DFT results

orthorhombic GeSi4C5 (Imm2) | a fit to the RPA's screening (on r2SCAN's bands) | inverse range of the screening 1.44 Å⁻¹
orthorhombic ZrTeSe2 (Pnma), carriers: both | HSE06 with spin-orbit coupling where it matters, over all directions | electron effective mass 0.28 m_e
Ca4YO5 (I4/m) | r2SCAN | density 3.99 g/cm³ | energy above competing phases 58 meV/atom | cohesive energy 5.83 eV/atom | states at Fermi level 0.19 per eV per atom
CdI (P63/mmc) | HSE06+D3 | computed band gap 2.64 eV
monoclinic GaAlSe2Br2 (Pm) | r2SCAN | formation energy -1.00 eV/atom
orthorhombic Si2ON2 (Aea2), (010) surface plane | r2SCAN | surface energy 2.86 J/m2
monoclinic ZrMo2O8 (C2/c), (001) surface plane | r2SCAN | surface energy 0.56 J/m2
h-MgO (P63/mmc), temperature: 300 | Boltzmann equation in r2SCAN | mean lattice thermal conductivity at 300 K by the Boltzmann equation in r2SCAN 81.66 W/(m K) | lattice thermal conductivity in r2SCAN at 300 K in the worst direction 58.5 W/(m K) | ratio of the best direction's lattice thermal conductivity to the worst's at 300 K by the Boltzmann equation in r2SCAN 2.19 | mean width of the phonons, as a share of their frequency, at 300 K by the Boltzmann equation in r2SCAN 0.70 % | share of the lattice thermal conductivity that is tunnelling between modes at 300 K by the Boltzmann equation in r2SCAN 0.36 % [observed: MgO (Fm-3m): thermal conductivity = 42 W/(m K) (298 K)]
BaSb2O6 (P-31m) | r2SCAN | density 5.56 g/cm³ | energy above competing phases -155 meV/atom | cohesive energy 4.76 eV/atom
orthorhombic NaGeB3 (Pnnm) | r2SCAN | shear modulus 80 GPa | Young's modulus 190 GPa
hexagonal NaPd3Pb5 (P6/mmm) | r2SCAN | shear modulus 9 GPa | Young's modulus 26 GPa
tetragonal ZnAl2SnN4 (I-42m) | HSE06 | complexity factor of the holes in HSE06 3.0 | hole mass in HSE06, in the lightest direction 0.96 mₑ | hole mass in HSE06, in the heaviest direction 1.29 mₑ | least vertical distance from the holes' band to the next, near its edge, in HSE06 0.01 eV | assured complexity factor of the holes in HSE06 3.0 | assured density-of-states mass of the holes in HSE06 2.20 mₑ
monoclinic MnZrF6·5H2O (C2) | r2SCAN+U+rVV10 | density 2.74 g/cm³ | energy above competing phases 0 meV/atom
rhombohedral NaInO2 (R-3m) | r2SCAN+rVV10 | formation energy -1.94 eV/atom
triclinic K5Cu3O4 (P-1) | r2SCAN+U | bulk modulus 30 GPa
hexagonal AlP (P63mc), (10-10) surface plane | r2SCAN+rVV10 | surface energy 1.31 J/m2
tetragonal SnGeSi2 (I-42d), (116) surface plane | r2SCAN (remark: may be polar) | surface energy 1.13 J/m2
orthorhombic CoTe2 (Pnnm), (101) surface plane | r2SCAN | surface energy 0.39 J/m2
monoclinic GeS2 (C2/c) | r2SCAN+rVV10 | lowest optical vibration at Γ 32 cm⁻¹ | highest vibration at Γ, with the longitudinal shift 444 cm⁻¹ | largest principal static permittivity 7.0
monoclinic Ca2FeMo3O12 (C2/c) | r2SCAN+U | bulk modulus 90 GPa
CaMg2Sb2 (Fdd2) | DD-r2SCANH with spin-orbit coupling | excess of the least direct gap over the band gap by DD-r2SCANH 0.00 eV
Sr3WO6 (P21/c) | an optimally tuned hybrid (PBE-based) | tuned share of exact exchange at short range 23.9 % | spread of the Wannier function that it's tuned on 1.27 Å²
cubic InN | r2SCAN | density 6.85 g/cm³ | energy above competing phases 13 meV/atom | cohesive energy 3.67 eV/atom | states at Fermi level 0.00 per eV per atom [observed: density = 6.97 g/cm³ (cubic, X-ray); InN (wurtzite, P63mc): cohesive energy = 3.99 eV per atom]
tetragonal Sc3Se4 (I4/mmm) | r2SCAN | volume 22.5 Å³/atom
rhombohedral ZnSnSb2 (R32), temperature: 300 | Boltzmann equation in PET-MAD, on a structure that the potential relaxed and DFT didn't | mean lattice thermal conductivity at 300 K by the Boltzmann equation in a learned potential 1.74 W/(m K) | lattice thermal conductivity in its best direction at 300 K by the Boltzmann equation in a learned potential 1.99 W/(m K) | lattice thermal conductivity in its worst direction at 300 K by the Boltzmann equation in a learned potential 1.62 W/(m K) | ratio of the best direction's lattice thermal conductivity to the worst's at 300 K by the Boltzmann equation in a learned potential 1.23 | mean lattice thermal conductivity with one isotope of each element at 300 K by the Boltzmann equation in a learned potential 1.75 W/(m K) | mean width of the phonons, as a share of their frequency, at 300 K by the Boltzmann equation in a learned potential 2.22 % [observed: ZnSnSb2 (I-42d): thermal conductivity = 4.1 W/(m K) (polycrystal, 85% dense, 295 K, less the electrons' part, laser flash)]
LiCuS (F-43m) | r2SCAN | formation energy -0.84 eV/atom
tetragonal Cu2VTe2 (I-42d), (110) surface plane | r2SCAN+rVV10 | surface energy 0.68 J/m2
rhombohedral Te3Se3 (R-3) | r2SCAN+rVV10 | volume 30.9 Å³/atom
hexagonal InNb3S6 (P-62m), (0001) surface plane | r2SCAN | work function 4.67 eV
tetragonal Ti3Ge (I-4) | r2SCAN | bulk modulus 127 GPa
Ni5Ga2Te2 (P-3m1) | r2SCAN (remark: the magnetic order is undecided) | magnetic moment 0.06 μB/atom
tetragonal MgI2 (P42/mnm), (110) surface plane | r2SCAN | surface energy 0.09 J/m2